Compound; Space group; System; experiment; Theory; Remark; Maximum zone-center phonon frequency (no LO-TO splitting) [cm-1]
NaCl-type LaP; -; (001) in-plane biaxial strain of +3%, no out-of-plane cell relaxation; -; GGA-PBEsol; without LO-TO splitting; 184
rutile GeO2; P42/mnm, no. 136; +1.5% (001) biaxial strain; unstrained GeO2 (rutile-type, P42/mnm): highest zone-centre phonon = 873 cm⁻¹ (300 K, micro-Raman spectroscopy); GGA-PBE; without LO-TO splitting; 762
cubic InP; F-43m, no. 216; -; highest zone-centre phonon = 306.9 cm⁻¹ (zinc blende (B3), confocal micro-Raman); r²SCAN; without LO-TO splitting; 296
Pb2Hg4S3Te3; P3m1; -; -; PET-MAD-S 1.6 (machine-learned potential); without LO-TO splitting; 249
AsSb3; R-3m, no. 166; +3% (0001) biaxial strain; -; DFT-LDA; without LO-TO splitting; 161
Ba2HfTe4; I4/mmm, no. 139; -; -; RPBE; without LO-TO splitting; 182
C2Fe3Ge; P63/mmc, no. 194; -; -; PET-OMat-S (machine-learned potential); without LO-TO splitting; 603
MgS3; P-421m, no. 113; -; -; PET-OMat-S (machine-learned potential); "doubtful: it relaxed to a cell whose proportions differ from the given one's by over 8%; without LO-TO splitting"; 449
AlAs3Ga2; P3m1, no. 156; -0.8% (10-10) biaxial strain; -; PET-OMAD-S (machine-learned potential); without LO-TO splitting; 362
In2Te3; -; 2D sheet, in the unit cell of Sb2Te3; -; GGA-PBE; without LO-TO splitting; 146
zinc-blende TeZn; -; -; highest zone-centre phonon = 176.8 cm⁻¹ (inelastic neutron scattering at room temperature); DFT-LDA; without LO-TO splitting; 190
As2B2GaSb; P3m1, no. 156; -; -; DFT-LDA; without LO-TO splitting; 644
GaSbSrZr; Amm2, no. 38; -; -; SevenNet-0 (machine-learned potential); "doubtful: it relaxed to a cell whose proportions differ from the given one's by over 8%; without LO-TO splitting"; 200
MoCo; P4/mmm; -; -; GGA-PBEsol; without LO-TO splitting; 237
wurtzite CdO; P63mc, no. 186; -; CdO (rocksalt, Fm-3m): highest zone-centre phonon = 262 cm⁻¹ (infrared measurements); GGA-PBE; without LO-TO splitting; 422
AsIn3P2; P3m1, no. 156; -1.5% (0001) biaxial strain; -; DFT-LDA; without LO-TO splitting; 334
Al4CuMgO8; F-43m, no. 216; -; -; MACE-MPA-0 (machine-learned potential); without LO-TO splitting; 725
ScGaN2; R-3m; on the lattice of ScAlN2; -; GGA-PBEsol; without LO-TO splitting; 684
Si; -; 2D sheet; -; r²SCAN; without LO-TO splitting; 602
ordered Li3OCl0.5Br0.5; P4/mmm, no. 123; +1% (001) biaxial strain; -; GGA-PBEsol; without LO-TO splitting; 582
NiAgIn; P63/mmc; -; -; PET-OMat-S (machine-learned potential); without LO-TO splitting; 197
ordered Hf0.2Ti0.8N; I4/m, no. 87; -; -; PET-OMat-S (machine-learned potential); without LO-TO splitting; 598
ordered HgSe0.5Te0.5; P3m1, no. 156; +1% [11-20] uniaxial strain; -; SevenNet-0 (machine-learned potential); without LO-TO splitting; 143
Ruddlesden-Popper Ba2O4Pb; I4/mmm, no. 139; at 10 GPa; -; GGA-PBE; without LO-TO splitting; 639